DFT results

- cubic RaPo [Pm-3m]: DFT (PBEsol) formation energy per atom -1.4 eV atom⁻¹
- hexagonal Na3HTe [P63/mmc]: DFT (r2SCAN) formation energy per atom -0.8 eV atom⁻¹
- monoclinic Nb3TeI2Br2Cl3 [Cm]: r²SCAN+rVV10 formation energy per atom -1.1 eV atom⁻¹
- monoclinic La2SiO5: DFT (PBEsol) formation energy per atom -3.4 eV atom⁻¹
- monoclinic K3AlO3 [C2/m]: DFT (r2SCAN) formation energy per atom -2.2 eV atom⁻¹
- tetragonal Sc2CuSb [I4/mmm]: DFT (r2SCAN) formation energy per atom -0.5 eV atom⁻¹
- ilmenite-type MgTiO3: DFT (r2SCAN) formation energy per atom -3.2 eV atom⁻¹ [measured: formation enthalpy -1570 kJ/mol (298 K, Kubaschewski's thermochemical tables)]
- rhombohedral Ba3SrCa3 [R3]: DFT (r2SCAN) formation energy per atom 0.0 eV atom⁻¹